When Pt4CaSrSb4 (P4mm) (biaxially strained by +3% in the (001) plane) is calculated with rSCAN (remark: doubtful), the density of states within about 0.2 eV of the Fermi energy is 0.499 states/eV per atom.

When Ag5ZrSc4 (P4/mmm) is calculated with DFT (LDA), the density of states within about 0.2 eV of the Fermi energy is 0.982 states/eV per atom.

We ran DFT (r2SCAN) on W2Ni2Si3Ge (P4mm) (+4.5% shear, axes [100] and [001]) and found that its density of states within about 0.2 eV of the Fermi energy is 0.672 states/eV per atom, its strain energy per atom is 3.018 meV atom⁻¹ and its σ_shear is 1.600 GPa.

When UPSe (P4/nmm) is calculated with rMS-RPBEl, the density of states within about 0.2 eV of the Fermi energy is 1.838 states/eV per atom, the spin polarization near EF is 83.92 % and the largest atomic spin magnetic moment is 2.086 μB. Experiment gives it an ordered moment of 1.35 μB (for U, 4 K, neutron powder diffraction).